Calculated properties

According to PBEsol, MgSeO4 [I-4] has a total (electronic + ionic) dielectric constant of 3.8.
According to HSE06, tetragonal AlLiI₄ [I4̄] (-1% (100) biaxial strain) has a calculated E_gap of 4.81 eV.
According to HSE06, orthorhombic PdV₅ [Cmmm] (at 1.5 gigapascals) has a volume of 13.2 Å³ per atom.
At the PBEsol level, tetragonal NbTaAu₅AgS₈ [P4̄m2] shows a v_t (polycrystal) of 1.728 km s⁻¹ and a Debye temperature derived from elastic moduli of 195.4 K.
At the MACE-MPA-0 (machine-learned potential) level, Pb4CGe3 [P-4m2] shows a volume of 28.1 Å³ per atom.
At the r²SCAN-L level, monoclinic V₃Si₅Ge [C2] shows an average DOS within approximately ±0.4 eV of the Fermi level of 0.465 states/eV per atom and a mixing energy relative to VGe₂ and VSi₂ in the P6222 structure of 18.73 meV per atom.
At the SevenNet-0 (machine-learned potential) level, La6As3P [Cm] (+1.5% uniaxial strain along [100]) shows a minimum optical phonon frequency ω_min at the Γ point (imaginary modes negative) of 52.00 cm^-1.
At the PBEsol level, orthorhombic V₂K₂Br₅Cl [Amm2] (remark: not the ground state) shows a volume of 28.0 Å³ per atom.
At the r2SCAN level, tetragonal PbHgCu₂Se₄ [I4̄2m] shows a minimum optical phonon frequency ω_min at the Γ point (imaginary modes negative) of 37.49 cm^-1.
At the HSE06 level, Hf2TiSiC4 [P3m1] (remark: doubtful) shows a directionally averaged hole effective mass (harmonic mean) of 3.355 m_0.
According to HSE06, tetragonal Cd₄MgTe₅ [I4̄m2] (-3% biaxial strain in (001), no Poisson relaxation) has a calculated E_gap of 1.98 eV.
According to HSE06, GdInO3 [R-3c] has a calculated E_gap of 4.18 eV.
According to r²SCAN+D3(BJ), CrB-type VB (+2.4% (100) biaxial strain) has a volume of 9.1 Å³ per atom. As measured, unstrained VB (Cmcm) has a volume of 9.43 Å³/atom (diffraction).
According to PET-MAD-S 1.6 (machine-learned potential), rhombohedral Zn₄BeS₄Te [R3m] (under uniaxial strain of -3.6% in the [112̄0] direction) has a volume of 19.9 Å³ per atom.
According to rSCAN, ScAu3Al2 [P4/mmm] has an average DOS within approximately ±0.2 eV of the Fermi level of 0.349 states/eV per atom.
At the PBEsol+SOC level, cubic ZnRuPtZr [F4̄3m] shows an average DOS within approximately ±0.2 eV of the Fermi level of 0.162 states/eV per atom.
According to PBEsol+DMFT, tetragonal NbTiO₄ [I4̄m2] (under uniaxial strain of +2% in the [001] direction, other dimensions fixed) has a largest lasting magnetic moment of any d shell in the paramagnetic regime of 0.792 μB, a highest instantaneous on-site magnetic moment of the d electrons of 1.359 μB and a quasi-particle mass in units of the bare band mass of 3.650.
According to LDA+U, Pt2GeO6 [C2/m] has an electron band mass of 0.87 m_0.
According to PBEsol, tetragonal AlNi₅As [P4/mmm] has a formation enthalpy of -0.40 eV/atom.
At the PBEsol level, tetragonal SnSrK₂Te₄ [I4̄2m] (under uniaxial strain of -1.5% in the [100] direction) shows a minimum optical phonon frequency ω_min at the Γ point (imaginary modes negative) of 48.52 cm^-1.
According to rVV10, Mo3S3Se2Te [Cm] has a bulk modulus B_0 of 50 GPa.
According to r²SCAN+D3(BJ), MgLa2TiO6 [R-3] (remark: without LO-TO splitting) has a highest optical phonon frequency at Γ of 740 cm^-1. In the lab, MgLa2TiO6 (P21/c) shows a highest zone-centre phonon of 722.2 cm⁻¹ (powder, Raman).
At the PBEsol level, K2HfCl4Br2 [I4/m] (on the lattice of Rb2HfCl4Br2) shows a total (electronic + ionic) dielectric constant of 8.5.
At the HSE06 level, AlTaPt2 [Pmm2] (on the lattice of MgTaPt2) shows an average DOS within approximately ±0.2 eV of the Fermi level of 0.318 states/eV per atom and an average Fermi velocity of 6.273 10⁵ m/s.